DFT results

Task: estimate the PET-OMAD-S (machine-learned potential) result for cubic Sr₂InNbO₆ (Fm3̄m).
Answer: volume 14 Å^3/atom
As measured, Sr2InNbO6 (P21/c) has a volume of 13.35 Å³/atom (diffraction).

Task: estimate the rSCAN result for Ga3AlN4 (P-43m) (-0.5% uniaxial strain along [111]).
Answer: volume 11 Å^3/atom

Q: What does MACE-MPA-0 (machine-learned potential) give for trigonal Hf₂GeO₆ (P3̄m1)?
A: The lowest zone-centre optic mode frequency (negative when imaginary) is -89.48 cm⁻¹.

Task: estimate the PW91 result for layered hexagonal aluminum nitride (P6₃/mmc) (at 10 gigapascals).
Answer: calculated minimum vertical band gap 3.886 eV
In experiments on AlN (F-43m), the smallest direct gap is 5.93 eV (film, spectroscopic ellipsometry).

Q: What does PBEsol give for a 2D sheet of WMoSeS₂Te (ε = +1.6% along the shortest lattice translation, zero transverse strain)?
A: The mean nearest-neighbour distance is 2.469 Å, the thickness between the outermost atoms is 3.418 Å, the minimum distance from S to its nearest neighbors is 2.392 Å and the distance from sulfur to the furthest atom in its first coordination sphere is 2.423 Å.

Task: estimate the PBE result for fcc ruthenium (at 4 gigapascals).
Answer: N(E) within ~0.2 eV of E_F 1.093 states/eV per atom, enthalpy difference with respect to the hcp phase 120.5 meV/atom, isotropic shear modulus μ (Hill approximation) 193.0 GPa and E_VRH 484.6 GPa
Experiment gives Ru (P63/mmc) at ambient pressure a Young's modulus of 422 GPa (annealed). Experiment gives Ru (hcp, P63/mmc) at ambient pressure a shear modulus of 173 GPa (298 K, annealed).

Task: estimate the PET-OMat-S+D3(BJ) (machine-learned potential) result for monoclinic CdHgCu₄Si₂Se₈ (Pm).
Answer: B_0 67 GPa

Task: estimate the PBEsol result for orthorhombic TaMoCo₂ (Cmmm) ([001]–[100] shear strain: +2.4%).
Answer: lowest zone-centre optic mode frequency (negative when imaginary) 64.94 cm⁻¹

Task: estimate the optB86b-vdW result for B1 indium nitride (remark: doubtful: it includes the strain energy of another functional's geometry).
Answer: relative energy vs. the wurtzite polymorph 155.9 meV/atom

Q: What does r2SCAN give for rhombohedral Li₅F₃Cl₂ (R3̄m)?
A: The volume is 11 Å^3/atom.

Q: What does PBEsol give for SnGe2Se3 (I4/mmm)?
A: The volume is 23 Å^3/atom.

Q: What does PBE give for rhombohedral Fe₁₀Bi₄As (R3̄m)?
A: The formation energy from the elements is 0.5 eV/atom.

Q: What does r2SCAN give for bcc vanadium (at 3 gigapascals)?
A: The volume is 13 Å^3/atom.
When V (Im-3m) at ambient pressure is measured, the volume is 13.88 Å³/atom (diffraction).

Q: What does HSE03 give for monoclinic ordered Hf₀.₅Zr₀.₅O₂ (Pc) (at 2.5 gigapascals)?
A: The calculated minimum vertical band gap is 5.262 eV.

Q: What does revTPSS give for tetragonal Ba₂ScNbO₆ (P4/mmm) (+1% [110] uniaxial strain) (remark: doubtful)?
A: The direction-averaged hole mass m_h (harmonic mean) is 1.587 m0.

Q: What does EAM (force field) give for rhombohedral PtNi₂Cu₄ (R3m) (remark: without LO-TO splitting)?
A: The ω_max(Γ) is 290 cm⁻¹.

Task: estimate the LDA result for MnCo2 (P-3m1).
Answer: N(E) within ~0.2 eV of E_F 1.495 states/eV per atom and mean Fermi velocity ⟨v_F⟩ 2.962 10⁵ m/s

Q: What does PET-MAD-S 1.6 (machine-learned potential) give for monoclinic TaNb₅AsP₅ (Cm)?
A: The B_0 is 166 GPa.

Task: estimate the rev-vdW-DF2 result for rock-salt tin selenide ((001) in-plane biaxial strain of +1.5%, no out-of-plane cell relaxation).
Answer: calculated E_g 0.0 eV
As measured, unstrained SnSe (Pnma) has a band gap of 0.9 eV (indirect).

Task: estimate the vdW-DF-cx result for a 2D sheet of SnPt₂S₂Te₃Se (+2.4% uniaxial strain along the shortest lattice vector).
Answer: calculated E_g 1.2 eV

Q: What does PBEsol give for monoclinic Na₂CoGaO₄ (C2/m)?
A: The formation energy from the elements is -1.6 eV/atom.

Task: estimate the PBEsol+D3(BJ) result for orthorhombic In₂GaAsSb₂ (Imm2) (+3.6% isotropic strain within the (010) plane).
Answer: calculated E_g 0.0 eV

Task: estimate the r2SCAN result for rhombohedral YFe₃ (R3̄m) (+1.5% [0001] uniaxial strain).
Answer: strain averaged over the two transverse directions -0.374 %

Q: What does LDA give for orthorhombic Pb₃HfTi₂O₉ (Cmmm)?
A: The volume is 12 Å^3/atom.